DFT results

Pb2SeTe in Pmm2 by WC => volume per atom 31.1 Å³/atom
tetragonal NbFePt2 in No. 123 by HSE => volume per atom 15.2 Å³/atom
rhombohedral In2S3 in No. 167, +3% shear strain between [0001] and [1-100] by HSE (remark: without LO-TO splitting) => highest optical phonon frequency at Γ 350 cm-1 [lab value: unstrained In2S3 (beta, I41/amd): highest zone-centre phonon = 368 cm⁻¹ (300 K, Raman)]
rhombohedral HgIn4As4S in No. 160 by GGA-PBEsol => volume per atom 27.7 Å³/atom
Ga2AlB3N2Sb4 in Cm by GGA-PBEsol => Debye temperature derived from elastic moduli 342.1 K
orthorhombic Ge2SiC in No. 25, +3% biaxial strain in the (001) plane by r²SCAN+D3(BJ)-ATM => DOS near E_F (about ±0.2 eV) 0.194 states/eV per atom, mean Fermi velocity ⟨v_F⟩ 9.176 10⁵ m/s
cubic Si in No. 206, -1% biaxial strain in the (111) plane by MS1 => volume per atom 18.0 Å³/atom [lab value: unstrained Si (Ia-3): volume = 18.26 Å³/atom (diffraction)]
rhombohedral Hf2ZnN in No. 166, +1.2% biaxial strain in the (0001) plane by GGA-PBEsol => DOS near E_F (about ±0.2 eV) 0.407 states/eV per atom, energy difference ΔE with respect to the unstrained lattice 3.738 meV atom⁻¹, mean in-plane stress (negative in compression) 3.356 GPa
trigonal Cs2AgIrCl6 in No. 164 by r²SCAN => mass density 4.324 g/cm³, average nearest-neighbor distance ⟨d_NN⟩ 2.660 Å, cell length a 7.220 Å, c 6.624 Å, mean distance d_avg of the 6 nearest atoms from the Ag site 2.743 Å
In4Se3S in Cm by r²SCAN+D4 => m_e* 0.14 m_0
orthorhombic CdHg4S2Se3 in No. 44 by GGA-PBEsol => arithmetic mean of the Voigt and Reuss shear moduli 14.94 GPa, polycrystalline Young's modulus (Hill) 41.08 GPa, Poisson's ratio (Voigt–Reuss–Hill average) 0.375, longitudinal sound velocity v_l (polycrystalline) 3.178 km/s, S-wave velocity of the polycrystalline material 1.420 km/s, Debye temperature derived from elastic moduli 158.5 K
trigonal YSc5N6 in No. 164 by GGA-PBEsol => lowest optical-branch frequency at the BZ center (negative for an imaginary mode) 102.5 cm-1
RaSrMgMoO6 in F-43m, on the lattice of BaSrMgMoO6 by r²SCAN => lowest optical-branch frequency at the BZ center (negative for an imaginary mode) 53.68 cm-1, direction-averaged optical dielectric constant 4.507, directionally averaged long-wavelength refractive index 2.123, n_e − n_o 0.000
YAgSSe in Cmm2 by DD-r²SCANH => calculated energy gap 2.11 eV
monoclinic Pb6STe5 in No. 12 by optB88-vdW (remark: doubtful) => hole effective mass m_h* harmonically averaged over directions 0.185 m_0
monoclinic BiO2 in No. 15 by r²SCAN => total (electronic + ionic) dielectric constant 26.2